Calculated properties

Q: What does PBEsol give for AsNbO₄ (Cmc2₁, orthorhombic)?
A: The volume per atom is 13 Å^3/atom.

Q: What does r2SCAN give for Ag₂ZnPbTe₄ (I4̄2m, tetragonal)?
A: The volume per atom is 33 Å^3/atom.

Task: estimate the PBEsol result for CaBiO₃ (R3, rhombohedral) (at a pressure of 15 GPa).
Answer: volume per atom 13 Å^3/atom

Task: estimate the LDA result for Cd₂Zn₂S₃Se (Cmm2, orthorhombic).
Answer: volume per atom 22 Å^3/atom

Task: estimate the PET-MAD-S 1.6 (machine-learned potential) result for MgZnO2 (Cmmm) (at 3 GPa).
Answer: volume per atom 12 Å^3/atom

Task: estimate the mBEEF result for Zr3P4 (I-43d).
Answer: volume per atom 17 Å^3/atom

Task: estimate the r2SCAN result for RbBeCl3 (Cmc21).
Answer: volume per atom 27 Å^3/atom

Q: What does r2SCAN give for TiSiC2 (R3m)?
A: The volume per atom is 12 Å^3/atom.

Task: estimate the r2SCAN+D3(BJ)-ATM result for In₂AlGaSe₆ (P1, triclinic) (at a pressure of 6 GPa).
Answer: volume per atom 24 Å^3/atom

Task: estimate the PET-OMat-S+D3(BJ) (machine-learned potential) result for YCuSSe (P3m1, trigonal).
Answer: volume per atom 21 Å^3/atom

Task: estimate the PET-MAD-S 1.6 (machine-learned potential) result for ordered Sn₀.₅Ge₀.₅ (R3̄m, rhombohedral).
Answer: volume per atom 29 Å^3/atom

Task: estimate the PBEsol result for Nb₄N₅ (I4/m, tetragonal) (+0.8% equibiaxial strain in (001)).
Answer: volume per atom 11 Å^3/atom
Experimentally, unstrained Nb4N5 (I4/m) has a volume of 11.28 Å³/atom (diffraction).

Q: What does PET-OMAD-S (machine-learned potential) give for InGaSbAs (P4/nmm)?
A: The volume per atom is 23 Å^3/atom.

Q: What does PBEsol give for TiCu2Al (Fm-3m) (+2% biaxial strain in the (110) plane)?
A: The volume per atom is 14 Å^3/atom.
Measurements on unstrained TiCu2Al (Fm-3m) find a volume of 13.66 Å³/atom (diffraction).

Task: estimate the PET-OMat-S (machine-learned potential) result for AlBAs2 (Pmn21).
Answer: volume per atom 18 Å^3/atom

Q: What does MACE-MPA-0 (machine-learned potential) give for RhPt₃ (I4/mmm, tetragonal)?
A: The volume per atom is 15 Å^3/atom.